{"formula": "NaYRuH6 (sodium yttrium ruthenium hydride)", "sg": "F-43m, #216", "case": "-1.6% (111) biaxial strain", "xc": "PBEsol", "calculated bandgap energy [eV]": 2.49}
{"formula": "GaHBr", "sg": "Immm, #71", "xc": "r²SCAN", "calculated bandgap energy [eV]": 2.77}
{"formula": "lithium zinc arsenide", "sg": "R-3m, #166", "xc": "HSE06", "calculated bandgap energy [eV]": 1.58, "expt.": "LiZnAs (F-43m): band gap 1.5 eV (direct)"}
{"formula": "TaMoIr2 intermetallic", "sg": "Cmmm, #65", "xc": "HSE06", "calculated bandgap energy [eV]": 0.00}
{"formula": "Nb4Ta3Mo2 intermetallic", "sg": "P-3m1, #164", "case": "lattice fixed to that of Nb4W3Mo2", "xc": "r²SCAN", "calculated bandgap energy [eV]": 0.00}
{"formula": "Sr2Cu intermetallic", "sg": "Pnnm, #58", "xc": "HISS", "calculated bandgap energy [eV]": 0.00}
{"formula": "LaLuNi6Cu4 intermetallic", "sg": "P6/mmm, #191", "xc": "HSE06", "calculated bandgap energy [eV]": 0.00}
{"formula": "elemental silicon", "sg": "P21/m, #11", "case": "2 GPa", "xc": "PBEsol", "remark": "doubtful: the gap is so narrow that the bands may be crossed or inverted", "calculated bandgap energy [eV]": 0.13, "expt.": "Si (cubic, Fd-3m) at ambient pressure: band gap 1.12 eV (298 K)"}
{"formula": "SnGeSi4", "sg": "Imm2, #44", "xc": "M05-2X", "calculated bandgap energy [eV]": 2.64}
{"formula": "hexagonal yttrium(III) oxide", "sg": "P-3m1, #164", "case": "uniaxially strained by +1.5% along [1-100]", "xc": "revTPSS", "calculated bandgap energy [eV]": 4.23, "expt.": "unstrained Y2O3 (bixbyite, Ia-3): band gap 5.5 eV"}
{"formula": "HgBe3S2Se2", "sg": "Pmm2", "case": "-1.6% biaxial strain in the (001) plane", "xc": "evGW0@r²SCAN", "calculated bandgap energy [eV]": 2.61}
{"formula": "Cu3BiTe4 (copper bismuth telluride)", "sg": "C2/m, #12", "xc": "HISS", "calculated bandgap energy [eV]": 0.00}
{"formula": "Sr2SbBr", "sg": "R-3m", "xc": "optB88-vdW", "calculated bandgap energy [eV]": 0.90}
{"formula": "Be2Cd2STe3", "sg": "Pmm2, #25", "case": "lattice fixed to that of Be2Hg2STe3", "xc": "HSE06", "calculated bandgap energy [eV]": 1.91}
{"formula": "PtS2", "sg": "P63mc", "xc": "HSE06+D3(BJ)", "calculated bandgap energy [eV]": 1.51, "expt.": "PtS2 (P-3m1): band gap 0.95 eV (layer-type structure)"}
{"formula": "Ge4Te4SSe3", "sg": "Cm", "xc": "HISS", "calculated bandgap energy [eV]": 0.00}